{"compound": "zinc oxide (ZnO)", "method": "AMSET without the carriers' screening of phonons (r²SCAN's bands fitted to HSE06's, with spin-orbit coupling)", "μn at 900 K from AMSET [cm2/V·s]": 28, "AMSET power factor at 900 K and optimal electron doping [μW/(cm K²)]": 3.4, "Seebeck coefficient calculated with AMSET at 900 K and an electron concentration of 10¹⁹ cm⁻³ [μV K⁻¹]": -252, "maximum n-type thermoelectric figure of merit at 900 K for an assumed κL": 0.24, "electron mobility μe at 900 K along the second-highest-mobility axis (AMSET) [cm2/V·s]": 28, "intrinsic electron–polar-phonon scattering rate at 900 K [per ps]": 210.7}
{"compound": "SrPt2Si", "space_group": "R-3m", "method": "r²SCAN", "volume per atom [Å³/atom]": 21}
{"compound": "rhombohedral C2H2B3N3", "space_group": "R3m, no. 160", "method": "DD-RSH-CAM", "calculated DD-RSH-CAM direct–fundamental gap difference Eg,dir − Eg [eV]": 0.42}
{"compound": "orthorhombic GaMgON", "space_group": "Pca21, no. 29", "method": "r²SCAN", "volume per atom [Å³/atom]": 12}
{"compound": "LiDy4Al2TaO12", "space_group": "P-1", "system": "gap: G0W0", "method": "the Bethe-Salpeter equation (on r²SCAN's bands, from G0W0's gap)", "remark": "4f levels left out", "calculated energy of the lowest optically active exciton (with Eg from G0W0) [eV]": 5.57}
{"compound": "Ba4PbBi2HfO12", "space_group": "R-3", "method": "r²SCAN", "net spin moment [Bohr magnetons per atom]": 0.0}
{"compound": "monoclinic TaBeYO5", "space_group": "C2/c, no. 15", "method": "r²SCANh", "calculated min. direct gap [eV]": 5.20, "calculated band-gap energy (incl. SOC) [eV]": 5.15, "density [g/cc]": 6.57, "energy above the convex hull of competing phases [meV/atom]": 102}
{"compound": "SrAl2C2", "space_group": "P-3m1", "method": "r²SCAN", "density [g/cc]": 3.89, "energy above the convex hull of competing phases [meV/atom]": -4, "atomization energy per atom [eV atom⁻¹]": 5.07}
{"compound": "ThSiO4", "space_group": "I41/a", "method": "HSE", "calculated band gap Eg [eV]": 6.8}
{"compound": "VMnCoGa", "space_group": "F-43m", "experiment": "VMnCoGa (alloy, Fm-3m): saturation moment per atom 0.0925 μB (5 K, magnetization)", "method": "r²SCAN", "net spin moment [Bohr magnetons per atom]": 0.0}
{"compound": "In4Bi3", "space_group": "I-43d", "system": "(110) surface", "method": "r²SCAN+rVV10", "surface energy γ [J m⁻²]": 0.5}
{"compound": "trigonal Au3GdO6", "space_group": "P-3, no. 147", "method": "PBE0", "remark": "the magnetic order is undecided", "net spin moment [Bohr magnetons per atom]": 0.7}
{"compound": "tetragonal In3Mg2Li3 (101)", "space_group": "P-4m2, no. 115", "method": "r²SCAN", "surface energy γ [J m⁻²]": 0.6}
{"compound": "Pb3Re3O11", "space_group": "Pn-3", "method": "r²SCAN", "net spin moment [Bohr magnetons per atom]": 0.0}
{"compound": "ScC", "space_group": "Pmmn", "method": "anisotropic Eliashberg theory in r²SCAN", "Tc within anisotropic Migdal-Eliashberg theory at the r2SCAN level [K]": 5.6}
{"compound": "cubic AlIrSc2", "space_group": "F-43m, no. 216", "method": "r²SCAN", "shear modulus μ [GPa]": 56, "modulus of elasticity in tension [GPa]": 148}